Task: estimate the SevenNet-l3i5 (machine-learned potential) result for Sn6SiO8 (P63mc) (-1.6% biaxial strain in the (0001) plane).
Answer: strain-induced change in total energy 2.199 meV atom⁻¹ and average in-plane stress (tensile positive) -1.205 GPa

Q: What does PBE give for Ba₂MnTaO₆ (P4/mmm)?
A: The electronic density of states near the Fermi level (within about 0.2 eV) is 0.074 states/eV per atom, the spin polarisation near the Fermi level is 97.83 % and the maximum local spin moment is 3.659 μB.

Task: estimate the PBE result for CuNbO3 (R3c).
Answer: wavenumber of the lowest-lying optical phonon at the Brillouin zone centre (negative if imaginary) 69.26 cm⁻¹

Task: estimate the PBEsol result for LiIn (Pm3̄m) (remark: doubtful: it includes the strain energy of another functional's geometry).
Answer: energy per atom referenced to the Fd3̄m structure -4.45 meV atom⁻¹

Task: estimate the PET-OMat-S (machine-learned potential) result for Li3Ru3PdO8 (R-3m).
Answer: compression modulus 101 GPa

Task: estimate the PET-OMAD-S (machine-learned potential) result for Zr₆CN₃ (R3).
Answer: enthalpy of formation -1.44 eV/atom

Q: What does PBE give for LaFeO₂S (P4/mmm)?
A: The enthalpy of formation is -1.71 eV/atom.

Q: What does PBEsol give for NbTa₂ (P3̄m1)?
A: The a-axis length is 4.637 Å, the lattice constant c is 2.838 Å, the calculated density is 14.29 g/cc and the average nearest-neighbour interatomic distance is 2.822 Å.

Task: estimate the PBEsol result for Nb₃VSe₆ (P6₃22) (under uniaxial strain of +0.75% in the [11̄00] direction).
Answer: electronic density of states near the Fermi level (within about 0.4 eV) 0.210 states/eV per atom, spin polarisation near the Fermi level 61.95 %, maximum local spin moment 1.748 μB, strain-induced change in total energy 0.468 meV atom⁻¹ and uniaxial tensile stress (negative in compression) 1.167 GPa

Q: What does PET-OMat-S+D3(BJ) (machine-learned potential) give for AsI₃ (R3̄)?
A: The average volume per atom is 36.4 A^3/atom.
Experimentally, AsI3 (R-3) has a volume of 40.19 Å³/atom (diffraction).

Task: estimate the MACE-MPA-0 (machine-learned potential) result for CdCuO₂ (P4/mmm).
Answer: average volume per atom 12.0 A^3/atom

Task: estimate the PET-OMat-S (machine-learned potential) result for TiWAgCu (P4mm).
Answer: average volume per atom 15.6 A^3/atom

Task: estimate the r2SCAN result for HfZrMo₂Si₂ (Pmc2₁) (+0.8% (001) biaxial strain).
Answer: a-axis length 3.533 Å, unit-cell edge length b 8.262 Å, lattice constant c 6.910 Å, calculated density 8.526 g/cc, average nearest-neighbour interatomic distance 2.597 Å and d_min(Mo–first shell) 2.524 Å

Task: estimate the WC result for rock-salt ZrN (Fm3̄m) (+1.6% (001) biaxial strain).
Answer: wavenumber of the lowest-lying optical phonon at the Brillouin zone centre (negative if imaginary) 449.4 cm⁻¹

Task: estimate the PBEsol result for ordered Ge₁.₅Si₁.₅N₄ (R3) (+3% shear, axes [0001] and [112̄0]) (remark: doubtful).
Answer: hole effective mass mh* harmonically averaged over directions 1.253 m₀

Q: What does SCAN give for Hf2TiMoSi4 (Pmmm) (at 12 GPa)?
A: The electronic density of states near the Fermi level (within about 0.2 eV) is 0.516 states/eV per atom.